DFT-PBE run on AlLaNbO6Pb [#216] finished: volume = 12.3 Å³/atom
AM05 run on matlockite-type ClLaO, ε_biax = +1.5% in the (001) plane finished: volume = 19.4 Å³/atom; vs experiment: unstrained ClLaO (P4/nmm): volume 19.46 Å³/atom (diffraction)
PET-OMat-S (machine-learned potential) run on NiAs-type TiSb [P63/mmc], +2% uniaxial strain along [0001] finished: volume = 22.4 Å³/atom; vs experiment: unstrained TiSb (P63/mmc): volume 22.91 Å³/atom (diffraction)
PET-OMat-S (machine-learned potential) run on PbSi6Sn [#160] finished: volume = 24.3 Å³/atom
DFT-PBE run on SSeSn4Te2 [#10], ε_biax = +3% in the (001) plane finished: volume = 30.1 Å³/atom
DFT-PBEsol run on Ba2Ca2O8Pd3Zn [#123] finished: volume = 15.4 Å³/atom
rigid-ion Morse (force field) run on CuAlSn2O6 [R3] finished: volume = 10.4 Å³/atom
DFT-PBEsol run on Al6InP2Sb5 [#160] finished: volume = 27.3 Å³/atom
DFT (LDA) run on CNTiV [#160], -1% uniaxial deformation along [0001] finished: volume = 8.8 Å³/atom
rSCAN run on rock-salt ClCs finished: volume = 42.8 Å³/atom; vs experiment: volume 43.24 Å³/atom (diffraction)
DFT-PBE run on CHf2N [#166], +0.5% uniaxial deformation along [100] finished: volume = 12.2 Å³/atom
DFT-r2SCAN run on Se4SiSn [#216] finished: volume = 59.6 Å³/atom
PBE+D3(BJ) run on TlInTe5 [C2] finished: volume = 34.4 Å³/atom
PET-OMat-S+D3(BJ) (machine-learned potential) run on BrClK2 [#166] finished: volume = 33.0 Å³/atom
MACE-MPA-0 (machine-learned potential) run on HfNb2O9Pb3 [#65] finished: volume = 14.1 Å³/atom
PET-OMat-S (machine-learned potential) run on AlC4Ti2 [#227], at a pressure of 9 GPa finished: volume = 11.3 Å³/atom
DFT-PBE run on CoMnNb2Sb2 [#160], -1.5% uniaxial deformation along [11-20] finished: volume = 17.7 Å³/atom
DFT-PBEsol run on Ga5AlP4As2 [P3m1], +1.6% uniaxial strain along [11-20] finished: volume = 21.8 Å³/atom
rigid-ion Morse (force field) run on GeO3Sr [#155], at a pressure of 15 GPa finished: volume = 11.6 Å³/atom; vs experiment: GeO3Sr (C2/c) at ambient pressure: volume 15.91 Å³/atom (293 K, diffraction)
PET-OMAD-S (machine-learned potential) run on HfS4Sn [#65] finished: volume = 22.4 Å³/atom
DFT (LDA) run on InS [#194] finished: volume = 25.2 Å³/atom; vs experiment: InS (Pnnm): volume 23.29 Å³/atom (diffraction)
DFT (LDA) run on GeSiTi2 [#51], ε_biax = +1.5% in the (100) plane finished: volume = 16.7 Å³/atom
DFT-PBE run on KAuO5 [Ibam] finished: volume = 17.7 Å³/atom
PET-MAD-S 1.6 (machine-learned potential) run on MgO4Zn3 [#156], ε_biax = +0.5% in the (0001) plane finished: volume = 11.9 Å³/atom